Calculated properties

Crystal, Symmetry, System, Theory, Remark, Highest phonon wavenumber at q = 0 (without LO–TO splitting) [cm⁻¹], experimental value
Pd1 Pt1 Ta2, "Cmmm, No. 65", +1% biaxial strain parallel to (001), optB88-vdW, without LO-TO splitting, 188, -
Ga1 Na1 O4 V1, "I-4, No. 82", -, MACE-MPA-0 (machine-learned potential), without LO-TO splitting, 777, -
3R-NbS2, R3m, +2.25% shear strain between [11-20] and [1-100], GFN1-xTB (tight binding), without LO-TO splitting, 344, "unstrained NbS2 (3-layer polytype, R3m): highest zone-centre phonon = 450 cm⁻¹ (Raman spectroscopy)"
Ba3 Cu2 O5 S2 Sc2, "I4/mmm, No. 139", -, DFT-PBEsol, without LO-TO splitting, 709, -